DFT results

According to r2SCAN, Na2CdH4 [Ama2] has a cell volume per atom of 14 Å³/atom.
At the r2SCAN level, Na2CuFe3O8 [P2, #3] shows a cell volume per atom of 12 Å³/atom.
At the PBE level, AgPaO3 [I41/amd, #141] shows a cell volume per atom of 17 Å³/atom.
According to PBE, K2S2O7 [C2] has a cell volume per atom of 20 Å³/atom. In experiments on K2S2O7 (C2/c), the volume is 14.95 Å³/atom (diffraction).
At the r2SCAN+rVV10 level, FeVO2(OH)2 [P21] shows a cell volume per atom of 9 Å³/atom.
According to PBE, tetragonal Rb2KScF6 has a cell volume per atom of 19 Å³/atom. As measured, Rb2KScF6 (I4/m) has a volume of 18.27 Å³/atom (240 K, diffraction).
At the HSE06 level, SrLu2O4 [Cmcm] shows a cell volume per atom of 14 Å³/atom.
According to r2SCAN, Ce2Rh6B [Fm-3m, #225] (no spin) has a cell volume per atom of 15 Å³/atom.